With DFT-r2SCAN, we obtain for Pb2Li3 in I4/mmm, tetragonal a D_calc of 6.85 g/cm^3, a cohesive energy per atom of 2.38 eV per atom and a density of states at the Fermi level of 0.366 per eV per atom.
Calculations on PdTe4Se3 in R-3m, rhombohedral with r2SCAN+rVV10 yield a ⟨σ_abs⟩/V over the 700–1350 nm band for a small sphere in H₂O of 1.6 μm² per μm³ and a ⟨σ_abs⟩/V over the 400–700 nm band for a small sphere in H₂O of 6.9 μm² per μm³.
With the Bethe-Salpeter equation (on r2SCAN's bands), we obtain for NaRbSiO3 in P21, monoclinic a lowest singlet exciton binding energy from the Bethe–Salpeter equation of 0.929 eV, an energy separation from S1 to the first bright excitonic state of 0.000 meV, a total oscillator strength of the first bright excitonic transition of 0.26 per nm³ and an energy of the lowest singlet exciton relative to the lowest triplet of 178.6 meV.
With r2SCAN+rVV10, we obtain for SnCrLiSe4 in P2/m, monoclinic an electron DOS mass of 1.30 m_e, a minimum directional electron effective mass of 0.34 m_e, an electron effective mass in the heaviest direction of 11.19 m_e, a splitting between the lowest and next conduction bands at the conduction band minimum of 1.31 eV, a hole density-of-states effective mass of 1.89 m_e and an effective hole mass mh* along the direction of smallest mass of 0.47 m_e.
With at 0 K, r2SCAN, we obtain for AgAlSnSe4 in I-4 a largest clamped electro-optic coefficient of 6.57 pm/V, a clamped n³r along the optimal direction of 113.7 pm/V and a maximum ratio of clamped n³r to the dielectric constant in the field direction of 12.54 pm/V.
Calculations on Hf3Cu2Tl2Se8 in C2/m, monoclinic with r2SCAN+rVV10 yield a net magnetization of 0.00 μ_B/atom.
With DFT-r2SCAN, we obtain for SnNa3 in Pm-3m, cubic a cell volume per atom of 28.7 Å³/atom.
With DFT-r2SCAN, we obtain for Ru3TmB2 in P6/mmm, hexagonal a cell volume per atom of 12.9 Å³/atom. Experiment gives it a volume of 12.97 Å³/atom (diffraction).
Calculations on Co3LaO6 in C2/m, monoclinic with r2SCAN+U yield a cell volume per atom of 11.6 Å³/atom.
With DFT-r2SCAN, we obtain for Bi2AgKS4 in R-3m, rhombohedral an E_form of -0.62 eV per atom.
Calculations on KH2PO4 in Fdd2, orthorhombic (gap: G0W0) with the Bethe-Salpeter equation (on r2SCAN's bands) yield a lowest singlet exciton binding energy from the Bethe–Salpeter equation of 1.332 eV, an energy separation from S1 to the first bright excitonic state of 277 meV, an energy of the first non-dark singlet exciton relative to the lowest singlet of 0.000 meV, a total oscillator strength of the first bright excitonic transition of 0.12 per nm³, a lowest bright exciton oscillator strength for optimally polarised light of 0.4 per nm³ and an energy of the lowest singlet exciton relative to the lowest triplet of 233.0 meV.
With DFT-r2SCAN, we obtain for AcLaF6 in Fm-3m, cubic a net magnetization of 0.00 μ_B/atom.